C3H8CoN2O6 (P212121): calculated and measured properties

Volume: calculated: r2SCAN+U+rVV10 9.9 Å³/atom | measured: 10.05 Å³/atom (200 K, diffraction); 10.03 Å³/atom (110 K, diffraction); 10.09 Å³/atom (290 K, diffraction)